DFT results

Calculations on LiSrSb (#187) with TASK yield an average electron effective mass of 0.63 mₑ.

Calculations on Lu₂AgSn (#225) (on the lattice of Y2AgSn) with r2SCAN meta-GGA yield an average nearest-neighbor distance of 3.197 Å and an average nearest-neighbor distance at the 8-coordinate Lu site of 3.197 Å.

With DFT (PBEsol), we obtain for Ag₂CuAl (#47) a lowest optical-branch frequency at the BZ center (negative for an imaginary mode) of 80.19 cm⁻¹.

With evGW0@r2SCAN, we obtain for Pb2Nb2O7 (C2/m) a calculated direct band gap of 4.589 eV.

With SCAN, we obtain for MgSe₂ (#166) (+2.4% biaxial strain in the (0001) plane) a calculated direct band gap of 0.611 eV.

Calculations on Ba₂CuAgCd₂S₅ (#8) (+0.75% biaxial strain in the (001) plane) with HSE06 hybrid DFT yield a volume per atom of 24.3 Å³ per atom.

With PET-OMat-S (machine-learned potential), we obtain for Sc₂InN₃ (#71) (remark: without LO-TO splitting) a highest phonon wavenumber at q = 0 (without LO–TO splitting) of 533 cm⁻¹.

Calculations on Rb₂NbSeBr₃F₂ (#42) with mBEEF yield a volume per atom of 31.5 Å³ per atom.

Calculations on AgTlSe₂O₈ (#12) with DFT (PBEsol) yield a Hill-averaged shear modulus GH of 15.02 GPa, a VRH Young's modulus of 39.59 GPa, a Poisson's ratio from the Hill-averaged bulk and shear moduli of 0.318, a speed of sound (longitudinal, polycrystalline) of 3.210 km/s, a transverse sound velocity vt of the polycrystalline aggregate of 1.660 km/s and a θD^el of 223.4 K.

Calculations on fluorite-type PtAl₂ (#225) with TM yield a volume per atom of 17.0 Å³ per atom. When PtAl2 (Fm-3m) is measured, the volume is 17.20 Å³/atom (diffraction).

Calculations on Ti₅In (#189) (+1% biaxial strain in the (0001) plane, other dimensions held) with r2SCAN meta-GGA (remark: without LO-TO splitting) yield a highest phonon wavenumber at q = 0 (without LO–TO splitting) of 249 cm⁻¹.

Calculations on Hf2Zr2O (P-3m1) with DFT-LDA yield a volume per atom of 17.7 Å³ per atom.

With r2SCAN+SOC, we obtain for Lu₂Ti₂O₇ (#12) (+3% uniaxial strain along [001]) a volume per atom of 14.3 Å³ per atom.

Calculations on CsAgMgTe2 (I-4m2) (on the lattice of CsAgCdTe2) with mBEEF yield a calculated direct band gap of 2.268 eV.

Calculations on Ti₂Os₃P₂ (#160) with r2SCAN meta-GGA yield a volume per atom of 14.5 Å³ per atom.

With OFR2, we obtain for ordered Ta₀.₈Nb₀.₂N (#187) an E_f of -1.40 eV per atom.